Task: estimate the HISS result for a (010)-oriented monoclinic SnAuSbTe$_3$ surface (P2$_1$/m) (4.3 Å film).
Answer: electron affinity χ 3.96 eV

Task: estimate the optB86b-vdW result for a (001)-oriented monoclinic barium indate surface (C2/m) (5.9 Å film).
Answer: electron affinity χ 3.89 eV

Task: estimate the LDA result for a (110)-oriented monoclinic Sn$_3$Pb$_3$SeTe$_5$ surface (P2/m) (7.7 Å film).
Answer: electron affinity χ 4.36 eV

Q: What does rev-vdW-DF2 give for an ultrathin sheet of epsilon-indium monoselenide (2 layers)?
A: The electron affinity χ is 4.93 eV.
Measurements on InSe (layered, R3m) find an electron affinity of 4.45 eV (few layers).